{"compound": "YAgAl", "space_group": "P-62m, No. 189", "method": "HSE06", "DOS near EF (about ±0.2 eV) [states/eV per atom]": 0.493, "total energy with respect to the Imm2 structure [meV/atom]": 34.70}
{"compound": "plutonium monoantimonide (PuSb)", "space_group": "P4/mmm, No. 123", "experiment": "PuSb (Fm-3m): ordered moment 0.75 μB (for Pu, at a low temperature, by neutron diffraction, on a single crystal)", "method": "HSE06", "remark": "doubtful: it relaxed to a cell whose proportions differ from the given one's by over 8%", "DOS near EF (about ±0.2 eV) [states/eV per atom]": 0.558, "spin polarisation of the electronic states near the Fermi level [%]": 14.03, "maximum spin magnetic moment on a single atom [μ_B]": 5.143}
{"compound": "Sn2BiGaSe2S3", "space_group": "Cm, No. 8", "system": "in the unit cell of Sn2BiSbSe2S3", "method": "HSE06", "lowest photon energy hν with α ≥ 10 μm⁻¹ [eV]": 1.876, "reflectivity R(λ = 589 nm) [%]": 45.26, "refractive index at 589 nm": 4.972, "589 nm extinction coefficient": 0.819, "refractive index at 193 nm": 1.334, "193 nm extinction coefficient": 2.029}
{"compound": "ordered In0.5Ga0.5S0.5Te0.5", "space_group": "Ima2, No. 46", "system": "at 4.5 GPa", "method": "PET-OMat-S (machine-learned potential)", "atomic volume [Å^3/atom]": 24.3}
{"compound": "AlBiSe", "space_group": "Pnma", "method": "evGW0@PBEsol", "remark": "doubtful", "refractive index at 589 nm": 3.655, "589 nm extinction coefficient": 0.415}
{"compound": "NaBaCdSb", "space_group": "F-43m, No. 216", "method": "HSE06", "density [g cm⁻³]": 4.948, "mean nearest-neighbour (NN) spacing [angstrom]": 3.503, "lattice parameter a [angstrom]": 8.090, "average Cd-site bond length (8 nearest neighbors) [angstrom]": 3.503}
{"compound": "SnTiO3", "space_group": "I4/m, No. 87", "method": "GGA-PBEsol", "electron effective mass m* [m₀]": 0.90}
{"compound": "MnCo4Ga3", "space_group": "Pmmm", "method": "N12", "magnetic moment [μ_B/atom]": 0.57}